Calculated properties

compound & space group & case & experiment & functional & remark & result \\
\hline
K$_{2}$AgF$_{4}$ & C2/m & - & - & LDA & doubtful & DOS within ~0.4 eV of E$_{F}$ 0.429 states/eV per atom \\
TiNbNi$_{4}$Al$_{2}$ & P4/mmm & - & - & PET-OMat-S (machine-learned potential) & - & minimum optical phonon frequency ω$_{min}$ at the Γ point (imaginary modes negative) 63.52 cm⁻¹ \\
4H-SiC & P63mc & +1.2% shear strain between [11-20] and [1-100] & - & GFN1-xTB (tight binding) & - & strain energy per atom 0.694 meV atom⁻¹; shear stress component 1.643 GPa \\
LaPrZn6Si4 & P6/mmm & -2.4% biaxial strain in the (0001) plane & - & PBEsol & doubtful & DOS within ~0.4 eV of E$_{F}$ 0.864 states/eV per atom; strain energy per atom 6.762 meV atom⁻¹ \\
Pd$_{3}$Co$_{3}$GeSi$_{2}$ & P-6 & - & - & PBEsol & - & volume 12.5 Å³/atom \\
ordered AlSb$_{0.25}$As$_{0.75}$ & P-43m & -0.75% biaxial strain in the (001) plane & - & MACE-MPA-0+D3(BJ) (machine-learned potential) & - & volume 23.9 Å³/atom \\
MgZnO2 & R3m & +1.2% biaxial strain in the (0001) plane & MgZnO2 (alloy, P63mc): band gap 4.5 eV (film) & revPBE+D3 & - & calculated minimum direct energy gap 1.823 eV \\
SrHfO$_{3}$ & P4/mbm & - & - & PET-OMAD-S (machine-learned potential) & - & volume 13.5 Å³/atom \\
HfZrTi2Si8 & C222 & +3.6% shear strain between [100] and [001] & - & LAK & - & calculated bandgap energy 0.00 eV \\
TiSiO4 & Pmma & +0.75% biaxial strain in the (001) plane & - & PBE & - & longest Si–X distance (X = first-shell neighbor) 1.636 Å; strain along the (001) plane normal -1.088 % \\
PdCo3 & P-6m2 & - & - & MACE-MPA-0 (machine-learned potential) & - & bulk modulus 190 GPa \\
CaSn2Sb2 & P-3m1 & - & - & PET-OMAD-S (machine-learned potential) & without LO-TO splitting & ω$_{max}$(Γ) 116 cm⁻¹ \\